DFT results

Q: What does r2SCAN meta-GGA give for LaNiZnGa (R3m)?
A: The density of electronic states g(E) within roughly 0.2 eV on either side of the Fermi level is 0.797 states/eV per atom, the average electron speed at the Fermi level is 3.297 10⁵ m/s, the Drude plasma energy ħω_p averaged over directions is 4.106 eV, the free-carrier plasma energy in the ab plane is 4.525 eV, the c-axis Drude plasma frequency is 3.101 eV and the orientation-averaged ρλ product is 12.57 10⁻¹⁶ Ω m².

Q: What does r2SCAN+D3(BJ) give for WSnS4 (P-6m2) (remark: doubtful: the gap is so narrow that the bands may be crossed or inverted)?
A: The theoretical electronic band gap is 0.14 eV.

Task: estimate the r2SCAN meta-GGA result for Rh3PdPt2O6 (C2/m).
Answer: ρ 10.46 g/cm3, avg. NN distance r_NN 2.002 angstrom, a-axis length 5.218 angstrom, lattice constant b 9.038 angstrom, length of lattice vector c 6.313 angstrom and angle between the a and c axes of the conventional cell 106.0 degrees

Task: estimate the DFT-LDA result for CdMgPtSb (F-43m).
Answer: E_f -0.14 eV per atom

Q: What does TM give for Na2KAt3 (P-3m1)?
A: The E_f is -1.33 eV per atom.

Q: What does HSE06 hybrid DFT give for La2ZrScGe2 (Immm) (at 2 GPa)?
A: The lowest zone-center optical phonon frequency (negative if imaginary) is 76.80 cm⁻¹.

Task: estimate the r2SCAN meta-GGA result for ordered Zn2PI0.5Br0.5 (I-4) (remark: doubtful).
Answer: harmonic average of the effective mass of holes over crystal directions 0.401 m_e

Task: estimate the SCAN+rVV10 result for Sr2CdI6 (P-31m) (under an applied pressure of 1.5 GPa).
Answer: average volume per atom 39.3 A^3/atom

Task: estimate the r2SCAN+rVV10 result for CaPb2I6 (C2/m).
Answer: lowest zone-center optical phonon frequency (negative if imaginary) 17.74 cm⁻¹

Task: estimate the MACE-MPA-0 (machine-learned potential) result for W2Ru (Cmmm).
Answer: lowest zone-center optical phonon frequency (negative if imaginary) 42.87 cm⁻¹

Task: estimate the HSE06 hybrid DFT result for SrPdAg4 (P-6m2) (remark: without LO-TO splitting).
Answer: highest optical phonon frequency at Γ 194 cm⁻¹

Q: What does PET-OMAD-S (machine-learned potential) give for Ca2MgSe3 (P-3m1)?
A: The C44 is 38.27 GPa, the Poisson's ratio from the Hill-averaged bulk and shear moduli is 0.240, the v_L (polycrystal) is 4.938 km/s, the isotropic aggregate V_S is 2.887 km/s and the Debye temperature (elastic) is 332.9 K.

Q: What does DFT (PBEsol) give for Pt10PdAu (C2/m)?
A: The E_f is 0.01 eV per atom.

Measurements on NiAgO2 (R-3m) find a volume of 11.45 Å³/atom (diffraction).
Task: estimate the HSE06 hybrid DFT result for NiAgO2 (P2/m).
Answer: average volume per atom 11.5 A^3/atom

Task: estimate the r2SCAN+rVV10 result for ordered InGaTe2.5S0.5 (Cm).
Answer: harmonic average of the effective mass of holes over crystal directions 0.498 m_e and excess enthalpy over a mechanical mixture of Cmc21 InGaS3 and Cmc21 InGaTe3 42.81 meV per atom

Q: What does rVV10 give for Ti2PtS2Se4 (P3m1) (at the lattice parameters of Sn2PtS2Se4)?
A: The lowest zone-center optical phonon frequency (negative if imaginary) is -64.12 cm⁻¹.

Task: estimate the HSE06 hybrid DFT result for Sc3ZrCu2 (P4/mmm).
Answer: B_0 81 GPa

Task: estimate the DFT (PBEsol) result for V5Pb (Cmmm).
Answer: a-axis length 4.384 angstrom, lattice constant b 12.47 angstrom, length of lattice vector c 3.189 angstrom, ρ 8.802 g/cm3 and avg. NN distance r_NN 2.525 angstrom

Task: estimate the r2SCAN+D3(BJ) result for Sn2ZrSe6 (R-3) (-2.4% biaxial strain in the (0001) plane).
Answer: a-axis length 6.473 angstrom, length of lattice vector c 19.09 angstrom, ρ 5.771 g/cm3, avg. NN distance r_NN 2.691 angstrom, minimum first-shell distance around Se 2.690 angstrom and longest Se–neighbour distance in the first coordination sphere 2.700 angstrom

Task: estimate the Stillinger-Weber (force field) result for Hg6ZnS2Se5 (R3m) (+3.38% shear strain between [0001] and [1-100]).
Answer: lowest zone-center optical phonon frequency (negative if imaginary) 19.92 cm⁻¹

Task: estimate the optB86b-vdW result for CrRu2Sn (R-3m).
Answer: magnetic moment 0.00 μB per atom

Experiment gives LaAlO3 (perovskite, R-3c) a band gap of 5.6 eV.
Task: estimate the HSE06 hybrid DFT result for LaAlO3 (P6_3/mmc).
Answer: theoretical minimum direct energy gap 5.016 eV

Task: estimate the WC result for InAl2P2N (Imm2).
Answer: theoretical minimum direct energy gap 0.849 eV

Experiment gives MgCu2O3 (Pmmn) a volume of 9.94 Å³/atom (diffraction).
Task: estimate the HSE06 hybrid DFT result for MgCu2O3 (Pmmn).
Answer: average volume per atom 10.1 A^3/atom

Task: estimate the SOGGA result for HfPd (P4/nmm).
Answer: lowest zone-center optical phonon frequency (negative if imaginary) 109.6 cm⁻¹

Task: estimate the SG4 result for Rb2CsNbS4 (I-42m) (remark: without LO-TO splitting).
Answer: highest optical phonon frequency at Γ 424 cm⁻¹

Task: estimate the r2SCAN meta-GGA result for SrTa2S4O2 (C2).
Answer: E_f -2.03 eV per atom

Q: What does DFT (PBEsol) give for L21 VCo2Al (remark: without LO-TO splitting)?
A: The highest optical phonon frequency at Γ is 362 cm⁻¹.

Task: estimate the DFT (PBEsol) result for ZrIrPtAu (Pmmm).
Answer: E_f -0.72 eV per atom

Task: estimate the mBJ result for Pb3SnSe4 (R-3m) ((0001)-plane biaxial strain: -1%).
Answer: theoretical minimum direct energy gap 0.608 eV

When Mn2B (I4/mcm) is measured, the volume is 9.29 Å³/atom (diffraction).
Task: estimate the AM05 result for Mn2B (I4/mcm).
Answer: average volume per atom 8.5 A^3/atom

Task: estimate the r2SCAN meta-GGA result for α-Ga2O3 (R-3c) (-3.6% biaxial strain in the (10-10) plane).
Answer: strain energy E_s 32.56 meV per atom and average in-plane normal stress (+ tensile, − compressive) -15.38 GPa